Calculated properties

Q: What does r2SCAN+D4 give for cubic K2Zn(CN)4 (zinc potassium cyanide) (Fd-3m)?
A: The K0 is 20 GPa.

Task: estimate the DFT-LDA result for orthorhombic BaZnF4 (barium zinc fluoride) (Cmc2_1).
Answer: C33 84.5 GPa, C44 21.9 GPa and C66 31.2 GPa

When KOH (P21/m) is measured, the formation enthalpy is -425.85 kJ/mol (298 K).
Q: What does BEEF-vdW, with its ensemble's spread give for monoclinic KOH (caustic potash) (P2_1/c)?
A: The formation energy from the elements is -1.3 eV/atom.

As measured, Sb2O3 (Fd-3m) has a band gap of 4.2 eV (senarmontite).
Q: What does vdW-DF3-opt2 give for cubic Sb2O3 (diantimony trioxide) (Fd-3m)?
A: The theoretical bandgap energy is 3.0 eV.

In the lab, CoAs3 (Im-3) shows a bulk modulus of 101 GPa (skutterudite).
Q: What does GGA-PBE give for skutterudite cobalt triarsenide?
A: The K0 is 114 GPa.

Experimentally, EuPO4 (P21/c) has a formation enthalpy of -1870 kJ/mol (powder, 298 K, oxide melt solution calorimetry).
Task: estimate the LAK result for monazite europium orthophosphate.
Answer: formation energy from the elements -3.0 eV/atom

Task: estimate the revPBE result for Pb4V2O4(Se2O5)(SeO3)4 (Fdd2) (remark: it relaxed far from the starting structure).
Answer: theoretical bandgap energy 2.4 eV

Q: What does r2SCAN0 give for rock-salt strontium monoselenide (Fm-3m)?
A: The C33 is 107 GPa, the C44 is 23.8 GPa and the C66 is 23.8 GPa.